Simulation summary

- SrZnGa2Sn in Imm2: DFT-LDA atomic volume 21.4 Å³/atom
- hexagonal ZrPtGe in P6<sub>3</sub>mc, #186: PET-OMAD-S (machine-learned potential) atomic volume 17.5 Å³/atom; vs observed: ZrPtGe (Pnma): volume = 16.91 Å³/atom (295 K, diffraction)